Calculated properties

orthorhombic O2Rb2Sn (P2_12_12_1) by r²SCAN => mean atomic volume 24.4 Å3/atom; vs expt.: volume 24.10 Å³/atom (diffraction)
Ca2ZnAl (P4/mmm) by r²SCAN => mean atomic volume 25.0 Å3/atom
monoclinic Ti5Zn2 (C2/m) by r²SCAN => mean atomic volume 16.3 Å3/atom
Ag5InTe6 (C2/m) by r²SCAN+rVV10 => mean atomic volume 25.3 Å3/atom
monoclinic Br6KPuRb2 (P2_1/c) by r²SCAN+U => mean atomic volume 39.1 Å3/atom
Bi2AuPuO8 (P-1) by r²SCAN+U => mean atomic volume 14.8 Å3/atom
orthorhombic As4Ba3In2 (Pnnm) by r²SCAN+rVV10 => mean atomic volume 32.2 Å3/atom
trigonal CsF6NpRb (P-31c) by r²SCAN+U => mean atomic volume 24.9 Å3/atom
orthorhombic CaGa3O7Y (Cmm2) by r²SCAN => mean atomic volume 13.2 Å3/atom
monoclinic O2Si (P2_1/c) by r²SCAN => mean atomic volume 14.1 Å3/atom; vs expt.: O2Si (P3121): volume 12.62 Å³/atom (diffraction)
orthorhombic Au2PdZn4 (Cmmm) by r²SCAN => mean atomic volume 16.2 Å3/atom
cubic GeNb (P2_13) by r²SCAN => mean atomic volume 16.9 Å3/atom